When SrB2O4 (Pbcn) is measured, the volume is 12.26 Å³/atom (293 K, diffraction).
Task: estimate the PBEsol result for orthorhombic SrB2O4 (strontium metaborate) in Pbcn, no. 60 (compare: structure).
Answer: V_PBEsol 12.18 A^3/atom and energy of formation ΔEf (GGA-PBEsol) -2.765 eV atom⁻¹